AlIn3P4 (P-43m)
functional: GGA-PBEsol
remark: doubtful
low-frequency dielectric constant: 13.1

La2PbSnO6 (R-3)
functional: GGA-PBE
unit-cell parameter a: 6.220 Å
unit cell dimension c: 14.84 Å
D_calc: 7.011 g/cc
average distance from each atom to its closest neighbor: 2.207 Å
shortest La nearest-neighbour distance: 2.363 Å
distance from La to its farthest first-shell neighbor: 2.608 Å

cubic antiperovskite Ca3NP
functional: GGA-PBEsol
volume per atom: 20.4 Å^3/atom
measured: volume 21.16 Å³/atom (diffraction)

Ca3Cu2O4Cl2 (#139), +1% (001) biaxial strain
functional: GGA-PBEsol
volume per atom: 14.1 Å^3/atom